## K5Na24 [No. 217], pH: 0
a Pourbaix diagram (r2SCAN, with tabulated energies of ions and oxides) results
Pourbaix decomposition energy at pH 0 and 0.34 V: 3.46 eV per atom
atomic fraction lost to dissolution or gas evolution at pH 0 and 0.34 V (excluding O and H): 100 %
Pilling–Bedworth ratio for the O-containing solids formed at pH 0 and 0.34 V: 0.0